{"formula": "orthorhombic Li₂Ca₂SbAs", "sg": "#25", "xc": "DFT (PBE)", "lattice constant a [Å]": 4.194, "lattice constant b [Å]": 4.448, "lattice constant c [Å]": 7.702, "density [g/cm³]": 3.360, "mean distance to the nearest neighbour [Å]": 2.754}
{"formula": "hexagonal SiCoGe", "sg": "#189", "xc": "DFT (PBE)", "density of states within about 0.2 eV of the Fermi level [states/eV per atom]": 0.710}
{"formula": "CaF2-type PtAl₂", "case": "under biaxial strain of +1% in the (001) plane", "xc": "DFT (PBEsol)", "volume [Å³/atom]": 17.4, "experiment": "unstrained PtAl2 (Fm-3m): volume = 17.20 Å³/atom (diffraction)"}
{"formula": "monoclinic K₂AuF₄", "sg": "#12", "case": "P2/c starting geometry", "xc": "r2SCAN meta-GGA", "volume [Å³/atom]": 17.4}
{"formula": "B20 PtAl", "case": "under 8 GPa", "xc": "LAK", "remark": "doubtful", "density of states within about 0.2 eV of the Fermi level [states/eV per atom]": 0.141}
{"formula": "monoclinic Ti₄Mo₄C₅", "sg": "#8", "case": "(010)-plane biaxial strain: +2%, cell clamped out of plane", "xc": "DFT (PBE)", "mean distance to the nearest neighbour [Å]": 2.110, "shortest distance from C to its first shell of neighbours [Å]": 2.084, "longest distance from C to its first shell of neighbours [Å]": 2.210}
{"formula": "monoclinic TaNbO₅", "sg": "#8", "case": "strained +4.5% in shear between [100] and [010]", "xc": "r2SCAN meta-GGA", "energy relative to the unstrained cell [meV/atom]": 2.096, "shear stress [GPa]": 1.063}
{"formula": "monoclinic Cd₃SeTe₂", "sg": "#5", "xc": "bond-order (force field)", "remark": "doubtful: it relaxed to a cell whose proportions differ from the given one's by over 8%", "volume [Å³/atom]": 28.3}